compound; symmetry; case; observed; theory; remark; result
Ru3AlCo3; No. 160; -; -; r²SCAN; not the ground state; "average DOS within approximately ±0.2 eV of the Fermi level 0.758 states/eV per atom; spin polarisation near the Fermi level -20.79 %; maximum spin magnetic moment on a single atom 2.096 μ_B"
Ti3NbCu2; No. 123; under biaxial strain of +2.4% in the (100) plane; -; WC+SOC; -; average DOS within approximately ±0.2 eV of the Fermi level 1.427 states/eV per atom
ScAl2B6; P6/mmm; -; -; vdW-DF3-opt2; -; average DOS within approximately ±0.2 eV of the Fermi level 0.181 states/eV per atom
MAX-phase niobium gallium carbide; -; uniaxial strain ∥ [0001]: +0.5%; -; LDA; -; average DOS within approximately ±0.2 eV of the Fermi level 0.438 states/eV per atom
Cr2B3; No. 63; uniaxial strain ∥ [010]: -1%; -; r²SCAN; -; "average DOS within approximately ±0.2 eV of the Fermi level 0.599 states/eV per atom; strain energy 1.487 meV/atom; tension-positive uniaxial stress -5.779 GPa"
WFe2Zn; No. 123; -; -; WC; -; "average DOS within approximately ±0.2 eV of the Fermi level 0.948 states/eV per atom; mean Fermi speed 3.055 10⁵ m/s; spin polarisation near the Fermi level -45.25 %; maximum spin magnetic moment on a single atom 1.349 μ_B"
Ti4MnCu; P4/mmm; -; -; optB86b-vdW; -; average DOS within approximately ±0.2 eV of the Fermi level 1.288 states/eV per atom
Mn3Ga; No. 221; -; Mn3Ga (D0_22, I4/mmm): ordered moment 3.29 μB (for Mn, 2b site, total magnitude, tilted 21 deg from c-axis, neutron diffraction); r²SCAN; -; "average DOS within approximately ±0.2 eV of the Fermi level 0.777 states/eV per atom; mean Fermi speed 2.374 10⁵ m/s; spin polarisation near the Fermi level -74.31 %; maximum spin magnetic moment on a single atom 3.452 μ_B"
W2Ta2C3; No. 12; -; -; HSE03; -; average DOS within approximately ±0.2 eV of the Fermi level 0.269 states/eV per atom
Sn2Cd3Se2Te3; No. 44; -; -; r²SCAN; -; average DOS within approximately ±0.2 eV of the Fermi level 0.159 states/eV per atom
CoNiSi; No. 194; -; -; LDA; doubtful: the average over energy may be far from the value at the Fermi level itself, and can even change the other way; average DOS within approximately ±0.2 eV of the Fermi level 0.722 states/eV per atom
V2Cu; No. 69; under biaxial strain of +0.8% in the (001) plane; -; TPSS; -; "average DOS within approximately ±0.2 eV of the Fermi level 0.841 states/eV per atom; mean Fermi speed 3.345 10⁵ m/s"
Cu3Se2; No. 155; at 8 GPa; -; LDA; -; average DOS within approximately ±0.2 eV of the Fermi level 0.793 states/eV per atom
LiRuPb2O6; No. 146; -; -; AM05; -; "average DOS within approximately ±0.2 eV of the Fermi level 0.391 states/eV per atom; spin polarisation near the Fermi level 13.76 %; maximum spin magnetic moment on a single atom 0.657 μ_B"
MoReGaC; No. 164; -; -; r²SCAN; -; average DOS within approximately ±0.2 eV of the Fermi level 0.852 states/eV per atom
Ti2NbAl; No. 123; -; -; PBEsol; -; "average DOS within approximately ±0.2 eV of the Fermi level 1.059 states/eV per atom; mean Fermi speed 3.343 10⁵ m/s; G_VRH 54.85 GPa; Young's modulus (Voigt–Reuss–Hill average) 144.1 GPa; elastic stiffness c11 176.1 GPa; elastic stiffness c12 120.4 GPa"
B2 MnPd; -; under biaxial strain of +2.4% in the (001) plane; unstrained MnPd (P4/mmm): ordered moment 4.4 μB (for Mn, neutron diffraction); PBEsol; not the ground state; "average DOS within approximately ±0.2 eV of the Fermi level 0.475 states/eV per atom; mean Fermi speed 5.694 10⁵ m/s; spin polarisation near the Fermi level -44.65 %; maximum spin magnetic moment on a single atom 3.893 μ_B; magneto-crystalline anisotropy energy per atom (positive values indicate an easy axis) 0.046 meV/atom; MAE density (easy axis if positive) 0.503 MJ/m³"
BaLaFeAsO6; No. 8; -; -; PBEsol; -; "average DOS within approximately ±0.2 eV of the Fermi level 0.397 states/eV per atom; spin polarisation near the Fermi level -94.93 %; maximum spin magnetic moment on a single atom 3.558 μ_B"
Co2ZrSi2; No. 139; uniaxial strain ∥ [100]: -1%; -; HSE06; -; average DOS within approximately ±0.2 eV of the Fermi level 0.285 states/eV per atom
manganese monogermanide; No. 198; uniaxial strain ∥ [001]: +3%; unstrained MnGe (B20 cubic, P213): ordered moment 1.83 μB (for Mn, 10 K, neutron powder diffraction); HSE06; -; "average DOS within approximately ±0.2 eV of the Fermi level 0.434 states/eV per atom; spin polarisation near the Fermi level -17.31 %; maximum spin magnetic moment on a single atom 3.235 μ_B"
In4BPAs4; No. 44; -; -; r²SCAN; -; average DOS within approximately ±0.2 eV of the Fermi level 0.044 states/eV per atom
Rb2NaZnF6; No. 225; -; -; WC; doubtful: the average over energy may be far from the value at the Fermi level itself, and can even change the other way; average DOS within approximately ±0.2 eV of the Fermi level 0.984 states/eV per atom
Sn2GePb; No. 187; -; -; mBEEF; -; average DOS within approximately ±0.2 eV of the Fermi level 0.160 states/eV per atom
Mo2CrTaN4; No. 164; in the unit cell of Mo2CrRuN4; -; HSE12s; -; "average DOS within approximately ±0.2 eV of the Fermi level 0.167 states/eV per atom; G_VRH 247.7 GPa; Young's modulus (Voigt–Reuss–Hill average) 615.4 GPa; elastic stiffness c11 669.7 GPa; elastic stiffness c12 238.1 GPa; elastic stiffness c13 222.7 GPa"